First-principles data

formula  space group  case  method  remark  result  measured
B2Al3AsSb4  Cm, #8  -  DFT-HSE06  -  calculated band gap 0.5 eV  -
CoCu11  C2/m, #12  (010) biaxial strain, ε∥ = +4.5%, ε⊥ = 0  DFT-HSE06  -  DOS near EF (about ±0.4 eV) 0.244 states/eV per atom; spin polarisation in the vicinity of the Fermi level -4.72 %; largest atomic spin magnetic moment 2.030 μB  -
NaSc2SbO6  R3, #146  -  SevenNet-0 (machine-learned potential)  -  formation energy from the elements -2.6 eV/atom  -
Ca2NiAu3Ga4  P-4m2, #115  (100) biaxial strain, ε = +1.2%  DFT-r2SCAN  doubtful  energy relative to the unstrained structure 2.040 meV atom⁻¹  -
MgSn2Zn3O6  P4mm  -  HSE06+D3(BJ)  doubtful: it includes the strain energy of another functional's geometry  formation energy from the elements -1.4 eV/atom  -
NbIr2Co  P4/mmm  -  DFT-HSE06  -  lowest q = 0 optical phonon frequency ν_opt (minus sign if imaginary) 133.6 cm-1  -
Cs4Rb4ZnHgBi4  C2/m, #12  -  WC  -  calculated Eg (direct) 0.408 eV  -
Ru3Ni3GeSi5  P4mm, #99  -  DFT-HSE06  -  formation energy from the elements -0.5 eV/atom  -
SrFeSb2O6  R3, #146  -  LDA+U  -  largest atomic spin magnetic moment 3.592 μB  -
NaMg2AlSeS3  Cm, #8  -  PET-OMat-S (machine-learned potential)  -  V/N 24 Å^3/atom  -
Nb2Ni  Fmmm  on the lattice of Nb2Pd  DFT-PBEsol  -  bulk modulus 137 GPa  -
NbW2MoS8  P3m1  -  r²SCAN+rVV10  -  V/N 18 Å^3/atom  -
Mg4In4Ga  Cm, #8  -  DFT-r2SCAN  -  formation energy from the elements -0.1 eV/atom  -
BaCrS2  P4/nmm, #129  (001) biaxial strain, ε = -1.5%  DFT-PBEsol  -  lattice strain Δd/d0 of the (001) planes 0.528 %  -
PbSnO3  C2/m, #12  (001) biaxial strain, ε = +0.75%  DFT (LDA)  -  calculated Eg (direct) 2.151 eV  unstrained PbSnO3 (Fd-3m): band gap 2.8 eV (powder, UV-vis diffuse reflectance)
Ba3ZrTi2O9  Amm2, #38  (001) biaxial strain, ε = -0.5%  AK13  doubtful  hole eff. mass (directional harmonic avg.) 1.690 m₀  -
InAl2NSb2  P3m1, #156  in the InAl2NAs2 lattice  DFT-PBEsol  -  DOS near EF (about ±0.4 eV) 0.369 states/eV per atom  -
La6IrO12  R-3, #148  (0001) biaxial strain, ε = +1%  DFT-PBEsol  -  largest atomic spin magnetic moment 1.529 μB; median optical transition energy 6.006 eV; energy relative to the unstrained structure 1.978 meV atom⁻¹; average in-plane normal stress (+ tensile, − compressive) 2.186 GPa  -
ordered MnP0.25As0.75  Pm, #6  -  MACE-MPA-0 (machine-learned potential)  -  formation energy from the elements -0.4 eV/atom  -
Ni5Au2Sb  I4/mmm, #139  -  DFT-r2SCAN  -  formation energy from the elements 0.0 eV/atom  -
NbNi2  Fd-3m, #227  -  revTPSS  -  DOS near EF (about ±0.2 eV) 1.699 states/eV per atom  -
Sc2SSe2  Immm, #71  -  SCAN  doubtful: it includes the strain energy of another functional's geometry  formation energy from the elements -2.0 eV/atom  -
V6Ga2C  P4/mmm  -  PET-OMat-S (machine-learned potential)  -  bulk modulus 176 GPa  -
Hf2ZrSiO8  P-42m  on the lattice of Hf2ZrTiO8  DFT-r2SCAN  -  effective mass of electrons 2.31 m₀  -